Y2Au2In in P4/mbm, neutral Y self-interstitial (Y(i)), 30-atom supercell, elemental reference states by r2SCAN+SOC => formation energy E_f 1.5 eV
InSiTe3 in P-31m, Al replacing Te (Al(Te)), substitution level 1/18 by DFT (LDA) (remark: doubtful: it includes the strain energy of another functional's geometry) => substitutional energy 1.5 eV
Sr6PtNi in P-31c by r2SCAN+rVV10 => density of states within about 0.4 eV of the Fermi energy 0.629 states/eV per atom
Ga2Al2NP3 in Cm, (010) surface, 3.7 Å thick layer by PET-OMAD-S+D3(BJ) (machine-learned potential) => surface energy 1.0 J/m^2
NbAu2 in P6/mmm, Si substituting for Au, 1 in 18 by DFT (r2SCAN) => lattice parameter a 4.632 Å, unit-cell parameter c 2.763 Å, ⟨dNN⟩ (dopant site, 11-fold coordination) 2.831 Å, change in average atomic volume -0.565 %
Hf3Mn2Ir in P4/mmm by LDA (VWN) => density of states within about 0.4 eV of the Fermi energy 0.869 states/eV per atom, spin polarization near the Fermi level -16.32 %, maximum local spin moment 0.265 μ_B
B1 CaO, Au replacing Ca (Au(Ca)), substitution level 1/16 by DFT-PBEsol => substitutional energy 7.0 eV
ZrTi6Ge4 in R-3m, (0001) surface, 7.0 Å thick layer by DFT (r2SCAN) => average nearest-neighbor distance 2.697 Å, slab thickness d between the centres of the outermost atoms 5.567 Å, shortest nearest-neighbor distance 2.665 Å
HgZn6S5Se2 in Cm, N substituting for S (site 1 of 5), 1 in 15 by hybrid DFT (HSE06) => computed maximum bandgap in the neighbourhood of the Fermi energy 1.324 eV, computed energy of the lowest unoccupied state relative to the highest occupied state 0.000 eV
PdNi4, (110) film, about 8 Å thick ({210} on the underlying cubic axes), with Pt for the outermost Ni by hybrid DFT (HSE06) => net magnetic moment μ 0.7 μB/atom
Zr8Ga4CN3 in P-3m1, neutral C interstitial, 48-atom cell, from the pure elements by DFT (r2SCAN) => formation energy E_f 1.8 eV
zinc-blende FeN in F-43m by PBEsol+SOC => density of states within about 0.4 eV of the Fermi energy 0.720 states/eV per atom
SbAsO3 in P21/c, two-dimensional crystal, 1 monolayer by HSE06+D3 => computed bandgap energy 5.2 eV
CdF2 in P42/mnm by DFT (LDA) => computed maximum bandgap in the neighbourhood of the Fermi energy 2.590 eV, computed energy of the lowest unoccupied state relative to the highest occupied state 2.590 eV [expt.: CdF2 (Fm-3m): band gap = 8.0 eV (approximate value)]
CaF2 in Fm-3m, Nb replacing Ca (Nb(Ca)), 12.5% Nb doping by DSH => computed maximum bandgap in the neighbourhood of the Fermi energy 7.563 eV [expt.: undoped CaF2 (Fm-3m): band gap = 12.0 eV]
RbBrCl2 in R-3m, I substituting for Br, 1 in 12 by DFT (r2SCAN) => computed maximum bandgap in the neighbourhood of the Fermi energy 2.452 eV, computed energy of the lowest unoccupied state relative to the highest occupied state 2.452 eV